Simulation summary

Experiment gives MoP (P-6m2) a = 3.23 Å (hP2) and a density of 7.34 g/cm³. DFT (PBEsol) gives MoP [P-6m2] a unit-cell parameter a of 3.209 Å, a length of lattice vector c of 3.173 Å, a mass density of 7.447 g/cm3 and an average nearest-neighbour interatomic distance of 2.439 Å.
Experiment gives CoAl (CsCl type, Pm-3m) at ambient pressure a = 2.855 Å. Experiment gives CoAl (Pm-3m) at ambient pressure a density of 6.07 g/cm³ (pycnometric). DFT (PBEsol) predicts that beta-cobalt aluminide (under an applied pressure of 5 GPa) has a unit-cell parameter a of 2.800 Å, a mass density of 6.501 g/cm3, an average nearest-neighbour interatomic distance of 2.425 Å, a shortest Al nearest-neighbour distance of 2.425 Å, a maximum first-shell Al–neighbour separation r_max of 2.425 Å and a relative change in volume ΔV/V_0 of -2.419 %.
When MgAg (Pm-3m) is measured, a = 3.302 Å (diffraction) and the density is 6.089 g/cm³ (beta', single crystal, 150 K). DFT (PBEsol) gives B2 MgAg a unit-cell parameter a of 3.282 Å, a mass density of 6.207 g/cm3, an average nearest-neighbour interatomic distance of 2.843 Å and an average distance d_avg from Mg to the 8 nearest atoms of 2.843 Å.
DFT (PBEsol) predicts that rhombohedral zinc silicon nitride [R3̄m, rhombohedral] (-1.6% (0001) biaxial strain) has a unit-cell parameter a of 2.773 Å, a length of lattice vector c of 14.98 Å, a mass density of 6.067 g/cm3, an average nearest-neighbour interatomic distance of 1.967 Å, a shortest Si nearest-neighbour distance of 1.895 Å and a maximum first-shell Si–neighbour separation r_max of 1.895 Å.
When Ag (Fm-3m) is measured, a = 4.085 Å and the density is 10.492 g/cm³ (293 K, annealed). DFT (PBEsol) predicts that 3C-silver has a unit-cell parameter a of 4.053 Å, a mass density of 10.77 g/cm3, an average nearest-neighbour interatomic distance of 2.866 Å and a smallest separation between any silver atom and another atom of 2.866 Å.
In the lab, CaTe (B1, Fm-3m) at ambient pressure shows a density of 4.33 g/cm³. In the lab, CaTe (rocksalt, Fm-3m) at ambient pressure shows a = 6.345 Å. DFT (PBEsol) gives B1 calcium telluride (under an applied pressure of 2 GPa) a unit-cell parameter a of 6.204 Å, a mass density of 4.663 g/cm3, an average nearest-neighbour interatomic distance of 3.102 Å, a shortest Ca nearest-neighbour distance of 3.102 Å, a maximum first-shell Ca–neighbour separation r_max of 3.102 Å and a relative change in volume ΔV/V_0 of -4.371 %.
Measurements on MgBe2N2 (P-3m1) at ambient pressure find a = 2.955, c = 5.088 Å (diffraction). DFT (PBEsol) predicts that trigonal MgBe₂N₂ [P3̄m1, trigonal] (under an applied pressure of 3 GPa) has a unit-cell parameter a of 2.925 Å, a length of lattice vector c of 5.039 Å, a mass density of 3.128 g/cm3, an average nearest-neighbour interatomic distance of 1.842 Å, a shortest Mg nearest-neighbour distance of 2.190 Å and a maximum first-shell Mg–neighbour separation r_max of 2.190 Å.
DFT (r2SCAN) gives KNa2CuO2 [I4mm] a unit-cell parameter a of 4.342 Å, a length of lattice vector c of 10.64 Å, a mass density of 2.989 g/cm3, an average nearest-neighbour interatomic distance of 2.111 Å, a shortest O nearest-neighbour distance of 1.790 Å and a maximum first-shell O–neighbour separation r_max of 1.801 Å.
DFT (PBEsol) predicts that HfZrCSi [P4/mmm] has a unit-cell parameter a of 3.530 Å, a length of lattice vector c of 5.023 Å, a mass density of 8.220 g/cm3 and an average nearest-neighbour interatomic distance of 2.496 Å.
DFT (PBEsol) gives SnGeSSe [R3m] a unit-cell parameter a of 3.978 Å, a length of lattice vector c of 19.92 Å, a mass density of 5.516 g/cm3, an average nearest-neighbour interatomic distance of 2.727 Å, a shortest Sn nearest-neighbour distance of 2.752 Å and a maximum first-shell Sn–neighbour separation r_max of 3.069 Å.
Experimentally, V (Im-3m) has a = 3.02 Å (cubic) and a density of 6.11 g/cm³ (bcc). DFT (PBEsol) predicts that cubic vanadium [Im3̄m, cubic] has a unit-cell parameter a of 2.959 Å, a mass density of 6.528 g/cm3, an average nearest-neighbour interatomic distance of 2.563 Å and an average distance d_avg from V to the 8 nearest atoms of 2.563 Å.
Measurements on BN (cubic (β), F-43m) at ambient pressure find a density of 3480 kg/m³. Measurements on BN (zinc blende, F-43m) find a = 3.615 Å (high-pressure form). DFT (PBEsol) predicts that c-boron nitride (under an applied pressure of 6 GPa) has a unit-cell parameter a of 3.589 Å, a mass density of 3.565 g/cm3, an average nearest-neighbour interatomic distance of 1.554 Å, a shortest N nearest-neighbour distance of 1.554 Å, a maximum first-shell N–neighbour separation r_max of 1.554 Å and a relative change in volume ΔV/V_0 of -1.501 %.